DFT results

Formula	Symmetry	System	experiment	Theory	Remark	Result
Nb1 O6 Sn1 Sr2	P4/mmm	-	-	MACE-MPA-0 (machine-learned potential)	-	atomic volume 13.8 Å³/atom
HfO2	P42/nmc	-1% biaxial strain in the (110) plane	unstrained HfO2 (P21/c): volume = 11.53 Å³/atom (diffraction)	MACE-MPA-0 (machine-learned potential)	-	atomic volume 11.1 Å³/atom
In1 O6 Sc1 Zn3	R3m	-	-	DFT-LDA	-	E_f -2.14 eV atom⁻¹
N1 V2	I41/amd	+3.38% [110]/[001] shear strain	-	DFT (PBE)	-	computed E_gap 0.00 eV
Ta3Te2	Aem2	-	-	DFT (PBE)	-	ρ 9.828 g/cc; average nearest-neighbor distance ⟨d_NN⟩ 2.769 angstrom; lattice constant a 7.845 angstrom; b lattice parameter 23.46 angstrom; lattice parameter c 5.860 angstrom; average distance from the Te site to its first coordination shell 2.832 angstrom
GeSi2O6	C222	+3% biaxial strain in the (001) plane	-	DFT (PBEsol)	-	atomic volume 14.9 Å³/atom
As1 Nb1 O10 Ta2	Pm	under 10 GPa pressure	-	DFT (PBE)	-	atomic volume 12.9 Å³/atom
Ir1 Ni1 Pt2 Si4	Pm	biaxial ε_∥ = +1%, (010) plane	-	DFT (PBEsol)	-	computed E_gap 0.00 eV
Pt1 Re1 S4	P2/m	lattice fixed to that of PtReSe4	-	rev-vdW-DF2	-	average nearest-neighbor distance ⟨d_NN⟩ 2.427 angstrom; mean S-site bond distance (CN = 3) 2.446 angstrom
O6 Pb2 Sn1 Ti1	Fm-3m	-	-	PBEsol+U	-	computed E_gap 2.58 eV
Mo1 Ni3 Ru3 Ti1	P4mm	-	-	DFT (PBEsol)	-	mean density of states in a window of roughly ±0.2 eV centred on E_F 0.780 states/eV per atom
Ga1 Ge1 In1 O4	R3m	-	-	DFT (PBEsol)	doubtful: the cell is unstable against strain in DFT	stiffness matrix element C11 157.2 GPa; stiffness matrix element C12 87.96 GPa; stiffness matrix element C13 71.26 GPa; stiffness matrix element C33 111.8 GPa; stiffness matrix element C44 -69.56 GPa
Ni	-	-	saturation moment per atom = 0.6 μB (fcc)	DFT (PBEsol)	-	magnetic moment per atom 0.64 μ_B/atom
Cu4 Ga3 In1 O8	C2/m	-	-	DFT-LDA	without LO-TO splitting	top zone-centre optical mode 764 cm^-1
MgCuO2	P-6m2	-	-	SevenNet-l3i5 (machine-learned potential)	without LO-TO splitting	top zone-centre optical mode 489 cm^-1
Na2Nb2O3S3	R3	-	-	SevenNet-l3i5 (machine-learned potential)	without LO-TO splitting	top zone-centre optical mode 708 cm^-1
Ge2 S1 Se1	Pmmn	-	-	MACE-MPA-0 (machine-learned potential)	-	lowest zone-centre optic mode frequency (negative when imaginary) -101.6 cm^-1
Mg1 O3 Zr1	Amm2	-	-	rigid-ion Morse (force field)	doubtful: it relaxed to a cell whose proportions differ from the given one's by over 8%	atomic volume 14.1 Å³/atom
O6 Pb1 Sr1 Ti2	Fm-3m	-	-	PW91	-	E_f -2.97 eV atom⁻¹
Li1 Na1 Nb1 O6 Ta1	C2	-	-	WC	doubtful: it includes the strain energy of another functional's geometry	E_f -2.61 eV atom⁻¹
In2SbBi	P21/m	-	-	DFT-LDA	-	mean density of states in a window of roughly ±0.2 eV centred on E_F 0.281 states/eV per atom
Fe5Co4Pd	P4/mmm	+1% biaxial strain in the (001) plane	-	DFT (PBEsol)	-	lattice constant a 2.781 angstrom; lattice parameter c 14.88 angstrom; ρ 8.967 g/cc; average nearest-neighbor distance ⟨d_NN⟩ 2.443 angstrom; distance from palladium to the closest atom in its first coordination shell 2.645 angstrom; d_max from Pd to its first coordination shell 2.781 angstrom
Mg1 O2 Zn1	Pm	biaxial ε_∥ = -0.75%, (001) plane	-	DFT (PBE)	-	lattice constant a 5.193 angstrom; b lattice parameter 3.277 angstrom; lattice parameter c 11.46 angstrom; ρ 4.145 g/cc; average nearest-neighbor distance ⟨d_NN⟩ 1.986 angstrom; distance from magnesium to the closest atom in its first coordination shell 1.974 angstrom
Hf1 S3 Se7 Ti4	P3m1	-	-	DFT (PBEsol)	-	mean density of states in a window of roughly ±0.4 eV centred on E_F 0.264 states/eV per atom